DFT results

Li3PS2Se2 (No. 111), Cmm2 order with 57% unlike pairs | PBE | incompressibility 30 GPa
Lu3InN4 (No. 139) | PET-OMAD-S (machine-learned potential) | incompressibility 124 GPa
fcc copper | PET-OMat-S (machine-learned potential) | incompressibility 145 GPa [expt.: bulk modulus 137.8 GPa]
zinc-blende CdTe (F-43m) | MACE-MPA-0+D3(BJ) (machine-learned potential) | incompressibility 38 GPa [expt.: bulk modulus 42 GPa (zincblende)]
sellaite (magnesium fluoride) | PBEsol | incompressibility 100 GPa [expt.: bulk modulus 99.1 GPa]
Cu2HgSiO4 (No. 164) | SevenNet-l3i5 (machine-learned potential) | incompressibility 146 GPa
SnGe4S2Se3 (R3m) | PET-OMat-S (machine-learned potential) | incompressibility 34 GPa
LaSc2LuO6 (No. 146) | MACE-MPA-0+D3(BJ) (machine-learned potential) | incompressibility 144 GPa
Cd2SeTe (R3m), on the lattice of Hg2SeTe | PBE | incompressibility 35 GPa
Ca6SnBiN2 (No. 225) | PBEsol | incompressibility 59 GPa
ScIn2GaO6 (No. 146) | r2SCAN+D3(BJ) | incompressibility 193 GPa
Ga2AlP2Sb (No. 156) | SevenNet-0 (machine-learned potential) | incompressibility 65 GPa
lithium indium telluride (LiInTe2) (No. 122), on the lattice of LiGaTe2 | PBEsol | incompressibility 40 GPa
ordered W0.75Mo0.25B2 (No. 156) | MACE-MPA-0 (machine-learned potential) | incompressibility 333 GPa
ZnIrAs2 (R3m) | MACE-MPA-0 (machine-learned potential) | incompressibility 55 GPa
ZrPdSi2 (No. 123) | PET-OMat-S (machine-learned potential) | incompressibility 135 GPa
ZnSiN2 (R-3m), on the lattice of ZnGeN2 | PET-OMat-S (machine-learned potential) | incompressibility 126 GPa
ordered In0.8Al0.2As (No. 160) | PET-OMAD-S+D3(BJ) (machine-learned potential) | incompressibility 62 GPa
distrontium germanide (Sr2Ge) (No. 194) | SevenNet-0 (machine-learned potential) | incompressibility 29 GPa
K2TlIn (No. 216) | PBE+D3(BJ) | incompressibility 16 GPa
Pb3HfTi2O9 (No. 6) | MACE-MPA-0 (machine-learned potential) | incompressibility 59 GPa
Y6SiC2Pb (No. 123) | PET-OMAD-S (machine-learned potential) | incompressibility 80 GPa
2H-zinc sulphide | PBE+D3 | incompressibility 79 GPa [expt.: bulk modulus 76 GPa (single crystal)]
Mn2IrPd (No. 123) | PET-OMat-S (machine-learned potential) (remark: not the ground state) | incompressibility 138 GPa